DFT-r2SCAN predicts that tetragonal BaTiO3 (space group P4mm) (+1% biaxial strain in the (001) plane) has a mean atomic volume of 13.2 Å³/atom. Experimentally, unstrained BaTiO3 (P4mm) has a volume of 12.86 Å³/atom (diffraction).

DFT-PBE predicts that ordered SrHf0.5Zr0.5O3 (space group P4/mbm) has a mean atomic volume of 14.1 Å³/atom.

revPBE+D3(BJ) predicts that ordered AgCl0.5Br0.5 (space group R-3m) (+3% biaxial strain in the (0001) plane) has a mean atomic volume of 22.3 Å³/atom.

r²SCAN+D4 gives chalcopyrite AgInSe2 (space group I-42d) a mean atomic volume of 27.7 Å³/atom. Measurements on it find a volume of 27.27 Å³/atom (diffraction).

DFT-PBEsol predicts that Rb2PbCdF6 (space group P4/mmm) has a mean atomic volume of 19.5 Å³/atom.

DFT-PBEsol gives MoCSi (space group I4mm) (+0.8% biaxial strain in the (001) plane) a mean atomic volume of 11.5 Å³/atom.

PET-OMat-S (machine-learned potential) gives Ni4AgCuSn2 (space group R-3m) (-0.8% biaxial strain in the (0001) plane) a mean atomic volume of 13.9 Å³/atom.

PET-OMAD-S (machine-learned potential) predicts that Ta2Nb2V3N7 (space group C2/m) has a mean atomic volume of 9.7 Å³/atom.